DFT results

At the r²SCAN+rVV10 level, AgTe₃ (Im3̄m) shows a bulk modulus K of 60 GPa.

According to r²SCAN+U+rVV10, the MoBr₃(112̄0) surface (P6₃/mcm) has a γ_surf of 0.13 J m-2.

Experimentally, NaPb3 (Pm-3m) has a volume of 29.13 Å³/atom (diffraction). At the r²SCAN level, Cu3Au-type NaPb₃ shows a mean atomic volume of 29.3 A^3/atom.

According to r²SCAN, Li₂MgCdP₂ (P4̄m2) has a rigidity modulus of 43 GPa and an E-modulus of 104 GPa.